DFT results

Q: What does r2SCAN meta-GGA give for Ca2Y2O5 in Cmce?
A: The lattice thermal conductivity in its best direction at 300 K by the Boltzmann equation in r2SCAN is 3.67 W/(m K).

Task: estimate the r2SCAN meta-GGA result for Cu1 Dy2 S1 in Cmcm, orthorhombic.
Answer: volume 21.2 Å³/atom

Task: estimate the HSE06 hybrid DFT result for C3 N6 Sm2 in R-3c, rhombohedral.
Answer: energy of formation -0.79 eV/atom

Task: estimate the r²SCAN+U result for Dy2VO5 in Pnma.
Answer: volume 13.2 Å³/atom

Q: What does HSE06 hybrid DFT give for As1 Ca2 N1 Zn1 in Imma, orthorhombic?
A: The density is 4.22 g/cm³ and the energy above competing phases is 64 meV/atom.

Task: estimate the r2SCAN meta-GGA result for the (20-1) surface of Ag2In2TeS3 in C2.
Answer: surface energy 0.35 J/m2

Task: estimate the r²SCAN+rVV10 result for chalcopyrite lithium gallium telluride.
Answer: lattice thermal conductivity along a at 300 K by the Boltzmann equation in r2SCAN 5.28 W/(m K), lattice thermal conductivity along b at 300 K by the Boltzmann equation in r2SCAN 5.28 W/(m K), lattice thermal conductivity along c at 300 K by the Boltzmann equation in r2SCAN 7.19 W/(m K), free path beyond which half of the heat is carried at 300 K by the Boltzmann equation in r2SCAN 104.6 nm, mean lattice thermal conductivity with one isotope of each element at 300 K by the Boltzmann equation in r2SCAN 6.09 W/(m K) and share of the heat-carrying phonons' scattering that is by four-phonon collisions at 300 K by the Boltzmann equation in r2SCAN 19.6 %

Task: estimate the HSE06 hybrid DFT result for CuIn5S8 in F-43m.
Answer: calculated band gap 1.09 eV
Measurements on CuIn5S8 (alloy, Fd-3m) find a band gap of 1.28 eV (300 K, photoresponse edge of a surface barrier).

Task: estimate the Boltzmann equation in r²SCAN result for Cs2 Cu2 Se4 Ti1 in P42/mcm, tetragonal.
Answer: share of the lattice thermal conductivity that is tunnelling between modes at 300 K by the Boltzmann equation in r2SCAN 7.00 %, ratio of the best direction's lattice thermal conductivity to the worst's at 300 K by the Boltzmann equation in r2SCAN 1.58, lattice thermal conductivity in its worst direction at 300 K by the Boltzmann equation in r2SCAN 1.02 W/(m K), mean width of the phonons, as a share of their frequency, at 300 K by the Boltzmann equation in r2SCAN 2.40 % and mean lattice thermal conductivity in r2SCAN at 300 K 1.42 W/(m K)

Q: What does Boltzmann equation in r²SCAN, with Ga's mass set to 27 give for calcite-type GaBO3 in R-3c (temperature: 300, mass of: Ga, mass: 27.0)?
A: The share of the lattice thermal conductivity that is tunnelling between modes at 300 K by the Boltzmann equation in r2SCAN, with one element's mass changed is 1.98 %, the share of the heat-carrying phonons' scattering that is by four-phonon collisions at 300 K by the Boltzmann equation in r2SCAN, with one element's mass changed is 3.9 %, the free path beyond which half of the heat is carried at 300 K by the Boltzmann equation in r2SCAN, with one element's mass changed is 27.8 nm, the lattice thermal conductivity along a at 300 K by the Boltzmann equation in r2SCAN, with one element's mass changed is 27.87 W/(m K), the lattice thermal conductivity along b at 300 K by the Boltzmann equation in r2SCAN, with one element's mass changed is 27.87 W/(m K) and the lattice thermal conductivity along c at 300 K by the Boltzmann equation in r2SCAN, with one element's mass changed is 28.49 W/(m K).

Q: What does r²SCAN+rVV10 give for Ti3 W2 in P42/mnm, tetragonal?
A: The density is 10.52 g/cm³, the energy above competing phases is 153 meV/atom, the cohesive energy is 6.20 eV/atom and the states at Fermi level is 0.88 per eV per atom.

Task: estimate the r2SCAN meta-GGA result for Bi1 O6 V1 Zn2 in P-1, triclinic.
Answer: density 6.22 g/cm³, energy above competing phases 3 meV/atom and cohesive energy 4.62 eV/atom